Simulation summary

At the r²SCAN level, C₃N₄ in No. 215 shows a calculated band gap of 2.97 eV. According to optB86b-vdW, ZnThSnBr₈ in No. 82 has a volume of 30.7 Å³ per atom. According to r²SCAN+D3, ZrI in No. 166 has a net moment of 0.00 μB per atom. At the PBE+U linear response, mean field level, spinel MnFe₂O₄ (transition: Curie) shows a mean-field Curie temperature by linear response of 606 K. According to r²SCAN, Mg₂AsI in No. 166 has a density of 4.15 g/cm³, an energy above competing phases of 84 meV/atom and a cohesive energy of 2.76 eV/atom. At the r²SCAN level, Li₄BeTeBr₄ in No. 156 shows a density of 3.75 g/cm³, an energy above competing phases of 42 meV/atom and a cohesive energy of 3.22 eV/atom. According to r²SCAN+D4, BiIrBr in No. 164 has an energy of formation of 0.02 eV per atom. According to PBE+U, rhombohedral LaFeO₃ in No. 167 has a largest atomic moment of 3.82 μB, a magnetisation of 0.00 T and a lead of parallel spins over the best other order of -284 meV per magnetic atom. Experimentally, LaFeO3 (Pnma) has an ordered moment of 4.4 μB (for Fe, 110 K, neutron powder diffraction). Experimentally, LaFeO3 (orthoferrite (perovskite), Pnma) has a saturation magnetisation of 0.00829 T (298 K, weak net moment of canted antiferromagnet). At the r²SCAN level, CePd₂Al₇ in No. 65 shows a volume of 17.7 Å³ per atom. At the PBE level, SrSnS3 in Pnma shows a net moment of 0.00 μB per atom. According to r²SCAN, ZrTi₄Zn₂ in No. 139 has a calculated band gap of 0.00 eV. According to r²SCAN+rVV10, KBaZn₂Sb₄ in No. 99 has a volume of 30.0 Å³ per atom. At the r²SCANh level, Ba₂Hf₃O₈ in No. 115 shows an energy of formation of -3.68 eV per atom. According to r²SCAN, TmPtZn₄ in No. 194 has a volume of 16.5 Å³ per atom. According to r²SCAN, KBiSe₂ in No. 15 has an energy of formation of -0.88 eV per atom. At the r²SCAN level, ThPt₂Si in No. 62 shows a net moment of 0.00 μB per atom. According to r²SCAN+rVV10, AgScSe2 in C2 has a volume of 21.8 Å³ per atom. At the PBEsol level, Co₈Ni₁₂Cu₃B₆ in No. 225 shows a net moment of 0.32 μB per atom. At the r²SCAN level, Cs₂LaLuO₄ in No. 12 shows a calculated least direct gap of 2.89 eV. At the r²SCAN level, Eu3SbBr3 in Pm-3m shows a bulk modulus of 28 GPa. At the r²SCAN level, LiRhIrGa4 in P4/mmm shows a volume of 15.0 Å³ per atom. According to r²SCAN, Pt5CrO12 in P2/m has a net moment of 0.11 μB per atom. According to PBEsol, PaAs₂ in No. 129 has a net moment of 0.00 μB per atom. At the r²SCAN level, ThPdAs in No. 194 shows a density of 10.58 g/cm³, a cohesive energy of 5.50 eV/atom and a states at Fermi level of 0.753 per eV per atom.